Cu2Se [P2_1/c] / r²SCAN / average volume per atom 17.2 Å3/atom; vs observed: Cu2Se (F-43m): volume = 16.60 Å³/atom (diffraction)
Ta3SnS6 [P6_322] / r²SCAN+rVV10 / average volume per atom 20.8 Å3/atom
Al [Cm] / r²SCAN / average volume per atom 17.7 Å3/atom; vs observed: Al (Fm-3m): volume = 16.60 Å³/atom (diffraction)
SnZr4B2N2 [P-6m2] / r²SCAN / average volume per atom 13.7 Å3/atom
Cr3Al4Cd2Te12 [P-3m1] / r²SCAN+rVV10 / average volume per atom 28.1 Å3/atom
CdMgBi2CaI2Br10 [C2] / r²SCAN / average volume per atom 35.4 Å3/atom
ScY3S6 [P2_1/m] / r²SCAN+rVV10 / average volume per atom 20.5 Å3/atom
GaIn3Zn4As4Te4 [P1] / r²SCAN+rVV10 / average volume per atom 27.4 Å3/atom
Ag3SbS3 [P212121] / r²SCAN / average volume per atom 23.7 Å3/atom; vs observed: Ag3SbS3 (R3c): volume = 21.91 Å³/atom (diffraction)
Sn9Ni27CsTe18 [P-6m2] / r²SCAN+rVV10 / average volume per atom 24.0 Å3/atom
RuPt [P4/mmm] / r²SCAN / average volume per atom 14.4 Å3/atom
OsTi2O6 [Pbcn] / r²SCAN / average volume per atom 10.4 Å3/atom
Ti2CrN3 [Immm] / r²SCAN / average volume per atom 9.3 Å3/atom
AgLaO3 [Pbcm] / r²SCAN / average volume per atom 15.0 Å3/atom
CsTaF6 [R-3m] / r²SCAN / average volume per atom 19.0 Å3/atom
HgRh2Mg2 [Cmcm] / DFT-LDA / average volume per atom 15.3 Å3/atom
ScO [Fm-3m] / r²SCAN / average volume per atom 10.9 Å3/atom
InPb2Te2Br [P2_1/m] / r²SCAN+rVV10 / average volume per atom 33.1 Å3/atom
NpLuO4 [R-3m] / r²SCAN / average volume per atom 12.4 Å3/atom
Ta2CaO4 [Pmm2] / r²SCAN / average volume per atom 12.6 Å3/atom
MnCoNaO4 [Pmmn] / r²SCAN / average volume per atom 10.9 Å3/atom
InCdLiS3 [C2/m] / HSE06+D3 / average volume per atom 22.2 Å3/atom
Ta2MoO6 [P-31m] / r²SCAN+U / average volume per atom 11.9 Å3/atom
PbIr8Sr3Ge6Si2 [P4mm] / r²SCAN / average volume per atom 18.6 Å3/atom